BaV2O6·H2O in P212121 (at the r2SCAN geometry) was studied in an optimally tuned hybrid with spin-orbit coupling, where its calculated smallest direct gap equals 6.69 eV.

Within CAM-B3LYP, KAsSe2 in Cc (on the r2SCAN+rVV10 structure) is found to have a calculated smallest direct gap of 4.98 eV.

Within optB88-vdW, ZnGdCsTe3 in Cmcm is found to have a calculated smallest direct gap of 0.86 eV. In experiments on it, the band gap is 2.13 eV (single crystal, single-crystal optical absorption).

Within HSE06+D3, barium sulfate in Pnma is found to have a calculated smallest direct gap of 8.37 eV.

elpasolite cesium sodium iron chloride was studied in PBEsol, where its calculated smallest direct gap equals 0.70 eV. In experiments on Cs2NaFeCl6 (Fm-3m), the band gap is 2.48 eV (cubic ordered double perovskite, single crystal, 90 K, optical absorption).

Within HSE06, cubic cadmium telluride is found to have a calculated smallest direct gap of 1.49 eV. As measured, it has a band gap of 1.45 eV (bulk).

Th2Se5 in Pbcn was studied in BLYP, where its calculated smallest direct gap equals 0.81 eV.

Within B3LYP, SmNaP2S6 in P21/c (at the r2SCAN geometry) (remark: 4f levels left out) is found to have a calculated smallest direct gap of 4.27 eV.

Within HSEsol, Fe2(SeO3)3 in P63/m is found to have a calculated smallest direct gap of 3.69 eV.

Within r2SCANh, fluorite terbium dioxide (valence configuration includes 4f) is found to have a calculated smallest direct gap of 2.21 eV. In the lab, it shows a band gap of 2.0 eV (fluorite, powder, diffuse reflectance).

chalcopyrite copper indium diselenide in I-42d was studied in r2SCANh, where its calculated smallest direct gap equals 0.70 eV. Measurements on it find a band gap of 1.02 eV (chalcopyrite).

Within optB88-vdW, 1T-zirconium disulfide is found to have a calculated smallest direct gap of 1.48 eV.

Within mBJ, K2Mn(SO4)2·2H2O in P-1 (lattice parameters and atomic positions from r2SCAN+U) is found to have a calculated smallest direct gap of 5.21 eV.

InI in Cmcm was studied in revPBE+D3, where its calculated smallest direct gap equals 1.13 eV.

cesium iodate in R3m (at the r2SCAN geometry) was studied in an optimally tuned hybrid with spin-orbit coupling, where its calculated smallest direct gap equals 5.15 eV. Measurements on it find a band gap of 4.2 eV (powder).

Within HSE06 with spin-orbit coupling, Cu3Bi6S10I in Pnma (at the r2SCAN geometry) is found to have a calculated smallest direct gap of 0.98 eV.